Computed values

MgGe₃Te₄ [R3m] was studied in HSE06 hybrid DFT, where its computed band gap equals 0.70 eV.

Within r2SCAN meta-GGA, Lu₂PS [I4₁/amd] is found to have a computed band gap of 0.00 eV.

ZnMgLi₂N₂ [R3m] was studied in HSE06 hybrid DFT, where its computed band gap equals 2.68 eV.

Within HSE06 hybrid DFT, Cu3AuTiSe4 [P-43m] is found to have a computed band gap of 1.90 eV.

HgLi₂OF₂ [Cmc2₁] was studied in r2SCAN meta-GGA, where its computed band gap equals 3.51 eV.

Experiment gives BaSbO3 (breathing-distorted cubic perovskite, Fm-3m) a smallest direct gap of 2.54 eV (powder, 300 K, diffuse reflectance spectroscopy). Within r²SCAN+rVV10, BaSbO₃ [R3̄] is found to have a computed band gap of 1.03 eV.

gamma-SnF₂ [P4₁2₁2] was studied in HSE06 hybrid DFT, where its computed band gap equals 4.16 eV.

Within r2SCAN meta-GGA, ZnMg₃ [P6₃/mmc] is found to have a computed band gap of 0.00 eV.

Ra2YNbO6 [Fm-3m] was studied in r2SCAN meta-GGA, where its computed band gap equals 3.49 eV.

NaMgH3 [R-3c] was studied in HSE06 hybrid DFT, where its computed band gap equals 4.68 eV.

Li₂SiN₂ [P3̄m1] was studied in HSE06 hybrid DFT, where its computed band gap equals 4.25 eV.

Within r2SCAN meta-GGA, NaPdCd2 [Fm-3m] is found to have a computed band gap of 0.00 eV.

hexagonal VBaS₃ [P6₃/mmc] was studied in r2SCAN meta-GGA, where its computed band gap equals 0.00 eV.

Co₂CaB₂ [I4/mmm] was studied in r2SCAN meta-GGA, where its computed band gap equals 0.00 eV.

NbSeCl [C2/m] was studied in HSE06 hybrid DFT, where its computed band gap equals 0.09 eV.

AgCu₃Ba₂ [P6̄m2] was studied in r2SCAN meta-GGA, where its computed band gap equals 0.00 eV.

AuLuO₂ [R3̄m] was studied in r2SCAN meta-GGA, where its computed band gap equals 2.72 eV.

Measurements on TiCaO3 (orthorhombic perovskite, Pnma) find a band gap of 3.46 eV. Within HSE06 hybrid DFT, TiCaO₃ [R3̄] is found to have a computed band gap of 5.48 eV.

Within HSE06 hybrid DFT, Ga₂Bi₄Se₉ [C2/m] is found to have a computed band gap of 1.56 eV.

Within r²SCAN+rVV10, Pd₂RbSe₃ [R3̄m] is found to have a computed band gap of 0.81 eV.

InCa₃As₃ [Cm] was studied in BEEF-vdW, where its computed band gap equals 0.00 eV.

Within r2SCAN meta-GGA, GaAuTi [F4̄3m] is found to have a computed band gap of 0.74 eV.

CaLiP [P4/nmm] was studied in HSE06 hybrid DFT, where its computed band gap equals 1.78 eV.

Tl₂LiCs₂Cl₅ [I4̄m2] was studied in HSE06 hybrid DFT, where its computed band gap equals 4.68 eV.

Within r²SCAN+rVV10, La₃CaON₃ [R3m] is found to have a computed band gap of 1.01 eV.

vacancy-ordered double perovskite PdCs₂I₆ was studied in r²SCAN+rVV10, where its computed band gap equals 0.00 eV.

CdSrS₂ [R3̄m] was studied in r2SCAN meta-GGA, where its computed band gap equals 2.70 eV.

Within HSE06 hybrid DFT, PbBrCl₃ [P2₁/c] is found to have a computed band gap of 3.17 eV.

Within HSE06 hybrid DFT, Hg₂SCN [Cm] is found to have a computed band gap of 1.28 eV.

Within an optimally tuned hybrid with spin-orbit coupling, SnTiO₄ [Cmm2] is found to have a computed band gap of 3.94 eV.

Within DD-r²SCANH with spin-orbit coupling, NbRbS₃ [Cmc2₁] is found to have a computed band gap of 1.71 eV.

Within r²SCAN+rVV10, PbTl₅SrH [P4/nmm] is found to have a computed band gap of 0.00 eV.